formula; symmetry; system; method; remark; result; experiment
MgHf2O5; Cmcm, orthorhombic; -; PBEsol; doubtful: it includes the strain energy of another functional's geometry; formation energy -3.40 eV/atom; -
ordered Hf0.6Zr0.4C; Immm, orthorhombic; -; SevenNet-l3i5 (machine-learned potential); without LO-TO splitting; highest zone-center phonon frequency 582 cm-1; -
LiMgH3; R3c; (11-20) surface, 9.9 Å film; HSE06; -; calculated band gap 4.02 eV; -
In4AlGaP4As2; C222, orthorhombic; -; PBEsol; -; volume 24.4 Å³/atom; -
B2 ZrRu; Pm-3m; neutral Ru vacancy, 32-atom cell, Zr-rich; PBE; -; formation energy 0.64 eV; -
(11-20) ordered ZnSe0.5Te0.5 surface; P3m1, trigonal; 8.4-Å-thick slab; LDA; -; calculated band gap 1.85 eV; bulk ZnSe0.5Te0.5 (alloy, F-43m): band gap = 2.12 eV
(11-20) ordered InP0.5As0.5 surface; R3m, rhombohedral; 6.4-Å-thick slab; LDA; doubtful: it includes the strain energy of another functional's geometry; surface energy 0.76 J/m2; -
Cd3HgSe4; P-43m; -; WC; -; elastic Debye temperature 157.1 K; -
ordered Bi2S1.5Te1.5; P-1, triclinic; neutral S_Te (3-fold site), 30-atom simulation cell, with respect to the elemental phases; PBE+D3(BJ); -; formation energy -0.30 eV; -
(100) ordered Ge0.25Si0.75 surface; Pmn21, orthorhombic; H-terminated 7.8 Å slab; PBE; -; electron affinity 3.20 eV; -
Nb3CN2; Immm; -; PBEsol; -; volume 10.7 Å³/atom; -
Nowotny–Juza lithium zinc phosphide; -; -; PET-OMAD-S (machine-learned potential); -; volume 15.2 Å³/atom; volume = 16.08 Å³/atom (diffraction)